DFT results

| crystal | symmetry | case | theory | volume [Å³ per atom] | experimental value |
|---|---|---|---|---|---|
| GeSi3O8 | C2 | - | MACE-MPA-0+D3(BJ) (machine-learned potential) | 14.2 | - |
| MgS | P63mc | - | DFT-PBEsol | 22.5 | MgS (Fm-3m): volume 17.61 Å³/atom (diffraction) |
| Au3 In1 Ni3 Sn1 | Pmm2, no. 25 | - | MACE-MPA-0 (machine-learned potential) | 17.8 | - |
| Pt1 Sb3 Sc5 | P63/mcm, no. 193 | +1.5% (0001) biaxial strain | MACE-MPA-0 (machine-learned potential) | 22.1 | - |
| NaNbO3 | R3c | +2.4% biaxial strain in the (0001) plane | PET-OMat-S (machine-learned potential) | 13.0 | unstrained NaNbO3 (R3c): volume 11.93 Å³/atom (84 K, diffraction) |
| rhodochrosite (MnCO3) | R-3c | - | DFT (r2SCAN) | 10.2 | volume 10.32 Å³/atom (diffraction) |
| C1 Si3 | P-4m2, no. 115 | under an applied pressure of 3 GPa | Tersoff (force field) | 14.1 | - |
| ordered CdTe0.5Se0.5 | P4mm, no. 99 | - | rev-vdW-DF2 | 27.7 | - |